Calculated properties

We ran PET-MAD-S 1.6 (machine-learned potential) on Pb2Cd2Se2TeS (space group P4/mmm) (remark: without LO-TO splitting) and found that its highest phonon wavenumber at q = 0 (without LO–TO splitting) is 172 cm^-1.
We ran SevenNet-0 (machine-learned potential) on HfGe$_2$SiO$_8$ (space group Pm) (+1.6% biaxial strain in the (001) plane, other dimensions held) and found that its E$_{strained}$ − E$_{unstrained}$ is 8.170 meV per atom and its ⟨σ$_∥$⟩ (tension positive) is 7.929 GPa.
We ran SevenNet-l3i5 (machine-learned potential) on Tl$_2$SbBi (space group P-4m2) and found that its frequency of the lowest Γ-point optical mode (negative values denote imaginary frequencies) is 15.04 cm^-1.
When ilmenite ZnSnO$_3$ (+1% biaxial strain in the (0001) plane) is calculated with rigid-ion Morse (force field), the cell volume per atom is 11.4 Å³ per atom.
We ran PET-MAD-S 1.6 (machine-learned potential) on a 2D form of WS$_2$ and found that its frequency of the lowest Γ-point optical mode (negative values denote imaginary frequencies) is 289.6 cm^-1.
We ran PBEsol on a sheet of BiInSe3 (remark: doubtful) and found that its EA is 4.62 eV.
When MgZnO2 (space group P3m1) (-3% biaxial strain in the (0001) plane) is calculated with SevenNet-l3i5 (machine-learned potential), the E$_{strained}$ − E$_{unstrained}$ is 14.52 meV per atom and the ⟨σ$_∥$⟩ (tension positive) is -6.516 GPa.
When HfVAlC (space group P3m1) (P3m1 order with 50% unlike pairs) is calculated with vdW-DF-cx, the density of states within about 0.4 eV of the Fermi energy is 0.513 states/eV per atom.
We ran PBE on Co$_4$FePt$_3$ (space group I4/mmm) (+1% biaxial strain in the (001) plane) and found that its cell volume per atom is 13.2 Å³ per atom.
When GeSi$_2$C$_2$Sn (space group Imm2) is calculated with TPSS, the density of states within about 0.2 eV of the Fermi energy is 0.248 states/eV per atom.
Measurements on PbO (P4/nmm) find a smallest direct gap of 2.84 eV (300 K, optical absorption). When orthorhombic PbO (started as Pca21) is calculated with rev-vdW-DF2, the calculated lowest direct band-gap energy E$_{dir}$ is 2.212 eV.
We ran PBEsol on Eu$_3$FeO (space group Pm-3m) and found that its net spin moment is 4.72 Bohr magnetons per atom.
When TiO$_2$ (space group P3$_2$21) (+1.5% biaxial strain in the (0001) plane, other dimensions held) is calculated with rigid-ion Morse (force field), the E$_{strained}$ − E$_{unstrained}$ is 4.904 meV per atom and the ⟨σ$_∥$⟩ (tension positive) is 2.672 GPa.
We ran PBE on Ta10Ge3Si3 (space group Fmm2) (+2% uniaxial strain along [001]) and found that its density of states within about 0.4 eV of the Fermi energy is 0.505 states/eV per atom, its E$_{strained}$ − E$_{unstrained}$ is 5.989 meV per atom and its uniaxial stress σ (positive in tension) is 5.904 GPa.
Experimentally, ZnTe (P63mc) has a band gap of 2.3 eV (nanostructure, micro-photoluminescence of single nanowires at room temperature). When hexagonal ZnTe (space group P6$_3$mc) is calculated with GW (G0W0@PBE), the calculated energy gap is 2.30 eV.
When Ti2CSn MAX phase (space group P63/mmc) is calculated with PBE, the cell volume per atom is 15.1 Å³ per atom.
We ran PBE+U on Eu2Pt3Si5 (space group Ibam) and found that its net spin moment is 0.00 Bohr magnetons per atom.
When GdLaPt$_4$ (space group F-43m) is calculated with PET-OMat-S (machine-learned potential), the bulk modulus B is 145 GPa.
When Ti$_2$STe$_3$ (space group P3m1) (on the lattice of Mo2STe3) is calculated with rev-vdW-DF2, the average nearest-neighbor distance is 2.639 Å and the mean distance d$_{avg}$ of the 6 nearest atoms from the Ti site is 2.673 Å.
We ran PBE on PbBi (space group Fm-3m) (remark: without LO-TO splitting) and found that its highest phonon wavenumber at q = 0 (without LO–TO splitting) is 63 cm^-1.
We ran PBEsol on BeTiCTe (space group I2$_1$2$_1$2$_1$) (remark: doubtful: it relaxed to a cell whose proportions differ from the given one's by over 8%) and found that its cell volume per atom is 17.3 Å³ per atom.
When InGaN$_2$ (space group R-3m) is calculated with MACE-MPA-0 (machine-learned potential), the cell volume per atom is 11.3 Å³ per atom.
We ran MACE-MPA-0 (machine-learned potential) on Cu$_2$GaAlO$_4$ (space group P-3m1) (+3% biaxial strain in the (0001) plane, other dimensions held) and found that its E$_{strained}$ − E$_{unstrained}$ is 17.68 meV per atom and its ⟨σ$_∥$⟩ (tension positive) is 8.086 GPa.
When NaBTe$_2$ (space group Amm2) is calculated with MACE-MPA-0 (machine-learned potential) (remark: doubtful: it relaxed to a cell whose proportions differ from the given one's by over 8%), the cell volume per atom is 31.4 Å³ per atom.